Computed values

- rutile-type SiO<sub>2</sub>: RPBE electron effective mass 0.49 m_e [experiment: SiO2 (amorphous): electron mass = 0.5 m_e (film, tunnelling effective mass, thermally grown thin oxide, Fowler-Nordheim tunnelling)]
- Al<sub>3</sub>SbAs<sub>2</sub> (I-4m2, no. 119): PBEsol (remark: doubtful) electron effective mass 0.33 m_e
- Rb2Te (Fm-3m), on the lattice of Rb2Se: r2SCAN+D4 electron effective mass 0.31 m_e
- tetragonal rutile SnO<sub>2</sub>: PBEsol electron effective mass 0.18 m_e [experiment: electron mass = 0.3 m_e (density-of-states)]
- AgCs<sub>2</sub>SbCl<sub>6</sub> double perovskite (Fm-3m, no. 225), under 6 GPa pressure: PW91 electron effective mass 0.35 m_e
- rocksalt SrSe (Fm-3m, no. 225), +0.75% [001] uniaxial strain: WC (remark: doubtful) electron effective mass 0.37 m_e
- LuRbS<sub>2</sub> (R-3m, no. 166), using the KLuS<sub>2</sub> cell parameters: PBE electron effective mass 0.49 m_e
- 3C-SiC (F-43m, no. 216), -2.4% biaxial strain parallel to (001): PBEsol+D3(BJ) electron effective mass 0.28 m_e [experiment: unstrained SiC (zincblende, F-43m): electron mass = 0.31 m_e]
- B<sub>2</sub>NP (I-42d, no. 122): GLLB-SC electron effective mass 0.36 m_e
- cubic BAs, +1.5% biaxial strain parallel to (001): WC electron effective mass 0.30 m_e
- PdK<sub>2</sub>C<sub>2</sub> (P-3m1, no. 164), +1.5% uniaxial deformation along [0001], cell otherwise fixed: PBEsol electron effective mass 0.39 m_e
- rock-salt KCl (Fm-3m), at 8 GPa: PBEsol (remark: doubtful) electron effective mass 0.56 m_e [experiment: KCl (rock salt, Fm-3m) at ambient pressure: electron mass = 0.92 m_e (polaron mass)]
- rhombohedral KNbO3 (R3m), -2.25% biaxial strain in the (0001) plane, other dimensions held: LAK electron effective mass 0.86 m_e
- hexagonal Li<sub>3</sub>P, +0.5% biaxial strain parallel to (11-20): PBE+D3 electron effective mass 0.30 m_e
- wurtzite BP, under 2 GPa pressure: WC electron effective mass 0.34 m_e [experiment: BP (zincblende, F-43m) at ambient pressure: electron mass = 0.67 m_e (300 K)]
- ZnKAs (P-6m2, no. 187): WC (remark: doubtful: the gap is so narrow that the bands may be inverted) electron effective mass 0.04 m_e
- defect chalcopyrite Ga<sub>2</sub>CdS<sub>4</sub> (I-4, no. 82), under 6 GPa pressure: TASK (remark: doubtful) electron effective mass 0.34 m_e [experiment: Ga2CdS4 (I-4) at ambient pressure: electron mass = 0.21 m_e (single crystal, along c, 10 K, analysis of measured exciton spectra)]
- Al<sub>3</sub>GaSb<sub>4</sub> (P-4m2, no. 115): PBE+D3(BJ) electron effective mass 0.14 m_e
- AlB<sub>3</sub>N<sub>4</sub> (P-43m, no. 215): AM05+SOC electron effective mass 0.40 m_e
- Cs<sub>4</sub>HF<sub>3</sub> (Pm-3m, no. 221): WC electron effective mass 0.64 m_e
- Na<sub>2</sub>O (Fm-3m, no. 225), under 10 GPa pressure: WC electron effective mass 0.35 m_e
- zinc-blende ZnSe (F-43m), +1.5% biaxial strain in the (001) plane: PW91 electron effective mass 0.09 m_e [experiment: unstrained ZnSe (F-43m): electron mass = 0.141 m_e (cyclotron mass at 117 meV photon energy, cyclotron resonance)]
- Al<sub>2</sub>RuTi (F-43m, no. 216): PBE electron effective mass 0.42 m_e
- TaKO<sub>3</sub> (Pm-3m, no. 221), -3.6% biaxial strain parallel to (001), zero out-of-plane strain: PBEsol electron effective mass 0.36 m_e [experiment: unstrained TaKO3 (perovskite, Pm-3m): electron mass = 0.8 m_e (density-of-states, Seebeck coefficient)]